DFT results

CsAu2Al2 in I4/mmm
functional: DFT-PBE
mean atomic volume: 30.3 A^3/atom

RaPtI6 in R-3
functional: r2SCAN+rVV10
mean atomic volume: 37.5 A^3/atom

HgNiF6 in R-3
functional: r2SCAN+U
mean atomic volume: 12.6 A^3/atom

BaSrO2 in P4/nmm
functional: DFT-r2SCAN
mean atomic volume: 19.4 A^3/atom

Ba2HfO4 in I4/mmm
functional: DFT-PBE
mean atomic volume: 17.0 A^3/atom

CsClO4·H2O in P21
functional: r2SCAN+rVV10
mean atomic volume: 15.3 A^3/atom

Cs2FeF6 in I4/mmm
functional: DFT-HSE06
mean atomic volume: 21.0 A^3/atom

Cs2NaSb in Cmcm
functional: DFT-PBE
mean atomic volume: 49.5 A^3/atom

Mn2TaMoO6 in R3
functional: r2SCAN+U
mean atomic volume: 11.7 A^3/atom

Zr2Ir3PtCu2 in Cmmm
functional: DFT-r2SCAN
mean atomic volume: 15.2 A^3/atom

CaSO4 (calcium sulfate) in I41/amd
functional: DFT-HSE06
mean atomic volume: 12.6 A^3/atom
observed: CaSO4 (Cmcm): volume = 12.73 Å³/atom (diffraction)

CuMn2O5(OH) in Pmn21
functional: r2SCAN+rVV10
mean atomic volume: 8.4 A^3/atom

Hg2ZnTe2Cl2 in I212121
functional: DFT-PBE
mean atomic volume: 32.8 A^3/atom

MnGa4P5 in I-4
functional: DFT-r2SCAN
mean atomic volume: 20.4 A^3/atom

CaV2O6 (calcium metavanadate) in C2/m, spin polarization neglected
functional: DFT-r2SCAN
mean atomic volume: 12.3 A^3/atom

Na3FeO4 (sodium ferrate(V)) in P21
functional: DFT-PBE
mean atomic volume: 15.2 A^3/atom